Computed values

| compound | symmetry | system | theory | result | experimental value |
|---|---|---|---|---|---|
| MnCoNi$_6$ | P4/mmm, No. 123 | - | PBE | ΔH$_f$ -0.05 eV per atom | - |
| hcp copper | - | (0001) biaxial strain, ε = -1.6% | PBEsol | mean atomic volume 11.1 Å3/atom | unstrained Cu (Fm-3m): volume 11.81 Å³/atom (diffraction) |
| lanthanum yttrium oxide | P3m1, No. 156 | - | GW (G₀W₀@PBE) | calculated band gap 5.71 eV | - |
| Cd$_2$BeS$_2$Se | P3m1, No. 156 | - | PBE | ΔH$_f$ -0.57 eV per atom | - |
| silicon nitride | I$\bar{4}$3d, No. 220 | at the lattice parameters of Ge$_3$N$_4$ | PBEsol | mean nearest-neighbour (NN) spacing 1.840 Å; average Si-site bond length (4 nearest neighbors) 1.840 Å | - |
| SnAu$_3$ | I4/mmm, No. 139 | - | PET-OMat-S (machine-learned potential) | mean atomic volume 19.6 Å3/atom | - |
| TiCoAl$_2$ | R3m, No. 160 | - | PET-OMat-S (machine-learned potential) | second-order elastic constant C$_{44}$ 22.61 GPa; Poisson's ratio from the Hill-averaged bulk and shear moduli 0.412; longitudinal wave speed c$_L$ in a polycrystal 5.361 km/s; transverse wave speed c$_T$ in a polycrystalline solid 2.074 km/s; Θ$_D$ (elastic) 286.1 K | - |
| WMo3C4 | Imm2 | +4.5% shear strain between [001] and [010] | PBEsol | mean density of states in a window of roughly ±0.2 eV centred on E$_F$ 0.200 states/eV per atom; E$_{strain}$ 18.32 meV/atom; shear stress τ 12.73 GPa | - |